Crystal, Space group, Case, experiment, Functional, Remark, Result
Bi1 Ni2, Fd3̄m, -, -, r²SCAN, -, density 11.70 g/cm³; mean distance to the nearest neighbour 2.686 Å; lattice constant a 7.183 Å; mean distance from the Bi site to its 16 nearest neighbours 3.011 Å
Ca2ZrSnN4, P2/m, at 2 GPa, -, r²SCAN, -, lowest optical phonon at the zone centre (negative if imaginary) 96.07 cm⁻¹
La2 Sc1 Zn1, P4mm, -, -, PET-OMat-S (machine-learned potential), -, formation energy -0.13 eV/atom
ordered Al₀.₅In₀.₅NbO₄, P2, -, -, LDA, doubtful: it includes the strain energy of another functional's geometry, formation energy -2.87 eV/atom
CdZn2S3, P31m, -, -, r²SCAN, -, lattice constant a 6.787 Å; lattice constant c 6.437 Å; density 4.389 g/cm³; mean distance to the nearest neighbour 2.362 Å
ordered Na₀.₅Li₁.₅Se, P4̄m2, lattice parameters set to NaLi₃S₂ values, -, HSE06, -, computed smallest direct gap 3.916 eV
Ag1 Au1 Ga4 In2 La2, C2, ε_biax = +0.8% in the (001) plane, -, r²SCAN, -, longest distance from Au to its first shell of neighbours 2.718 Å; strain normal to the (001) plane -0.636 %
Ta3N5, Cmcm, +0.75% biaxial strain in the (010) plane, "Ta3N5 (orthorhombic Ta3N5, Cmcm): highest zone-centre phonon 910 cm⁻¹ (film, 300 K, Raman spectroscopy)", r²SCAN, without LO-TO splitting, highest zone-center phonon 891 cm-1
Al1 Mg4 Pd1, I422, -, -, HSE06, -, volume 19.7 Å³/atom
N3 Ti2 Y1, I4/mmm, pressurized to 6 GPa, -, r²SCAN, -, volume 11.0 Å³/atom
Ni1 Pd1 Si1 Ti1, F4̄3m, -, -, AM05, -, formation energy -0.64 eV/atom
C1 Nb2 Si1, Pmm2, -, -, HSE12+SOC, -, volume 14.2 Å³/atom
D022 TaAl3, I4/mmm, "-1.5% biaxial strain in the (100) plane, other dimensions held", -, EAM (force field), -, "energy relative to the unstrained cell 5.085 meV/atom; mean in-plane stress, positive in tension -3.363 GPa"
ordered ZnS₀.₄Se₀.₂Te₀.₄, Cm, ε_biax = -2% in the (001) plane, -, r²SCAN+rVV10, -, "energy relative to the unstrained cell 5.963 meV/atom; mean in-plane stress, positive in tension -2.096 GPa"
Al4 Fe1 Ir6 Mn1, C2/m, -, -, HISS, -, density of states within about 0.4 eV of the Fermi level 0.106 states/eV per atom; spin polarisation near the Fermi level 43.98 %; largest spin moment on one atom 4.228 μB; energy of mixing from MnIr3Al2 and FeIr3Al2 in the P-3m1 structure -17.69 meV/atom
H1 N1 Sr2, P3̄m1, -, -, vdW-DF2, -, formation energy -0.98 eV/atom